We ran DFT (r2SCAN) on Ti$_3$SiN$_2$ (P6$_3$/mmc) and found that its ρ$_{ph}$(300 K) along the best-conducting direction (r2SCAN, SOC-corrected where applicable) is 49.36 micro-ohm cm and its phonon-limited mass resistivity at room temperature is 257.9 μΩ cm g/cm³.
We ran DFT (r2SCAN) on a (314)-oriented surface of NiAl$_2$ (I4/mmm) (spin-unpolarized) and found that its electron work function is 4.36 eV.
When Fe$_3$PaO$_8$ (Cmmm) is calculated with r²SCAN+U, the volumetric mass density is 6.33 g/cc and the formation energy ΔE$_{cp}$ relative to the most competing phases is 160 meV per atom.
We ran DFT (r2SCAN) on KMgH3 (Pm-3m) and found that its volume per atom is 12.7 Å3/atom. In experiments on KMgH3 (Pm-3m), the volume is 13.04 Å³/atom (diffraction).
When LiTaO$_2$ (P6$_3$/mmc) is calculated with QSGW, the minimum direct band gap (QSGW) is 3.17 eV.
We ran r²SCAN+U on NiIrSbO$_6$ (P4$_2$nm) and found that its volume per atom is 10.8 Å3/atom.
We ran DFT (r2SCAN) on Ni$_2$TiAl (Fm-3m) and found that its E$_f$ is -0.64 eV per atom.
When InGeO$_3$ (P-31m) is calculated with DFT (r2SCAN), the E$_f$ is -1.66 eV per atom.
When Sc$_2$Nb (C2/m) is calculated with DFT (r2SCAN), the volumetric mass density is 4.62 g/cc, the formation energy ΔE$_{cp}$ relative to the most competing phases is 80 meV per atom, the energy of cohesion is 4.75 eV per atom and the electronic density of states at the Fermi level N(E$_F$) is 0.85 per eV per atom.
When a (010)-oriented surface of BaMg$_5$Au$_3$ (Cmcm) is calculated with DFT (r2SCAN), the electron work function is 3.03 eV.
We ran hybrid DFT (HSE06) on Y$_3$CuO$_6$ (P-1) and found that its frequency of the highest optical mode at Γ calculated with the HSE06 hybrid functional, neglecting LO–TO splitting is 650 cm^-1, its maximum IR mode intensity calculated with HSE06 is 1578 km/mol per formula unit, its volume-normalised total infrared band strength at the HSE06 level is 60.17 km/mol per Å³, its HSE06 intensity of the strongest IR band as a share of the total IR intensity is 20 % and its HSE06 frequency of the most intense IR mode is 338 cm^-1.
When Li$_2$Cr(CO$_3$)(PO$_4$) (P2$_1$) is calculated with HSE06, on the structure from r²SCAN+U, the high-frequency relative permittivity is 2.77.
We ran PBE0 on Sr$_2$Ga$_6$O$_{11}$ (Pnnm) and found that its static ε$_r$ is 13.5.
When Zn3Al2Se6 (R3) is calculated with r²SCAN+rVV10, the net magnetic moment μ is 0.00 μB/atom.
When TaSe$_4$ (P4/mcc) is calculated with r²SCAN+rVV10, the bulk elastic modulus is 60 GPa.
When LaCo$_2$B$_2$ (I4/mmm) is calculated with DFT (r2SCAN), the second-highest principal plasma energy divided by the highest is 0.83, the integrated solar absorptance A$_{sol}$ of an optically flat surface is 49 %, the light transmittance τ$_v$ of a layer of thickness 10 nm under daylight illumination is 30 %, the Q$_{LSP}$ (−ε′/ε″) at 633 nm is 0.00, the spectral reflectance at 633 nm is 50 % and the difference in %R between polarizations (λ = 633 nm) is 5 points.
When Zn(OH)$_2$ (zinc hydroxide) (P2$_1$2$_1$2$_1$) is calculated with HSE06+D3, the E$_f$ is -1.26 eV per atom. Experimentally, it has a formation enthalpy of -642 kJ/mol (298 K).
We ran DFT (r2SCAN) on Fe3AlSi2 (P4/mmm) and found that its volume per atom is 10.5 Å3/atom.
We ran r²SCAN+rVV10 on a (100)-oriented surface of RhSbS (P2$_1$3) and found that its E$_{surf}$ is 1.30 J/m².
When YCrB4 (Pbam) (no spin) is calculated with DFT (r2SCAN), the volumetric mass density is 5.25 g/cc and the energy of cohesion is 6.06 eV per atom. In the lab, YCrB4 (YCrB4 type, Pbam) shows a density of 5.14 g/cm³.
When Y$_2$Si$_3$ (Imm2) is calculated with DFT (r2SCAN), the square root of the Fermi-surface average of v_F² is 4.47 10⁵ m/s, the ω$_p$,a is 2.55 eV, the plasma frequency along the b axis is 2.91 eV and the plasma frequency for light polarized along c is 1.88 eV.
We ran r²SCAN+U on GeV3O9 (P4/ncc) and found that its volume per atom is 14.0 Å3/atom.
When a (120)-oriented surface of InAlN$_2$ (Pmc2$_1$) is calculated with DFT (r2SCAN), the E$_{surf}$ is 1.81 J/m².
When a (1-10)-oriented surface of ZnHPO$_4$·H$_2$O (P1) is calculated with r²SCAN+rVV10 (remark: may be polar), the E$_{surf}$ is 0.79 J/m².
We ran r²SCAN's bands fitted to HSE06's (with spin-orbit coupling) on In$_2$TeSe$_2$ (I4$_1$md) and found that its SOC-included HSE06 gap of the input bands is 2.02 eV.
We ran r²SCAN+U on Sr$_{18}$Ni$_{13}$O$_{42}$ (P1) (remark: the magnetic order is undecided) and found that its maximum local moment m$_{max}$ is 1.94 Bohr magnetons, its saturation magnetic polarisation J$_s$ is 0.05 T and its magnetic energy difference ΔE = E$_{other}$ − E$_{FM}$ (lowest-energy other order) is -1 meV per magnetic atom.
We ran r²SCAN+U on Cu$_2$NiTeO$_6$ (Ibca) (temperature: 300) and found that its four-phonon contribution to the total scattering rate of heat-carrying phonons at room temperature (BTE, r2SCAN+U) is 16.9 % and its phonon mean free path at 50% cumulative lattice thermal conductivity at room temperature (BTE, r2SCAN+U) is 9.8 nm.
We ran r²SCAN+U on TiV2O6 (P42/mnm) and found that its E$_f$ is -2.73 eV per atom.
When CaMg$_3$O$_4$ (Imm2) is calculated with Boltzmann equation in r²SCAN, the fractional contribution of intermode tunnelling to κ$_{ph}$ at room temperature from the phonon Boltzmann equation in r2SCAN is 3.00 %, the ratio of κ$_L$ in the most conductive direction to that in the least conductive at room temperature (Boltzmann transport, r²SCAN) is 1.91, the minimum principal component of κ$_{ph}$(300 K) from the BTE at the r²SCAN level is 13.67 W/m·K, the mean phonon Γ/ω (r2SCAN, 300 K) is 1.8 % and the isotropic average of the lattice thermal conductivity tensor at room temperature (Boltzmann transport, r2SCAN meta-GGA) is 18.68 W/m·K.
We ran DFT (r2SCAN) on a (11-1)-oriented surface of MnPdO$_4$ (P2$_1$/c) and found that its electron work function is 7.35 eV.
When CuCd$_2$GaTe$_4$ (I-42m) is calculated with DD-RSH-CAM with spin-orbit coupling, the calculated E$_g$^dir − E$_g$ (DD-RSH-CAM) is 0.00 eV.
We ran DFT (r2SCAN) on Mn$_2$VGe (Fm-3m) and found that its net magnetic moment μ is 1.24 μB/atom.